First-principles data

bismuth tantalate in I4₁/amd, #141 (-2% strain applied along the [001] axis) was studied in PBEsol, where its volume equals 15.5 Å³/atom. Measurements on unstrained BiTaO4 (Pnna) find a volume of 13.72 Å³/atom (diffraction). LuY₂Ni₃Sb₃ in P3m1, #156 (+2% strain applied along the [112̄0] axis) was studied in PBE, where its volume equals 21.4 Å³/atom. GeSi2N4 in R3m was studied in PBE, where its hole mass (harmonic mean over directions) equals 0.859 m_e. Within r2SCAN+rVV10, ordered Sn₀.₅Si₁.₅GeC in R3m, #160 is found to have a density of states within about 0.2 eV of the Fermi level of 0.218 states/eV per atom.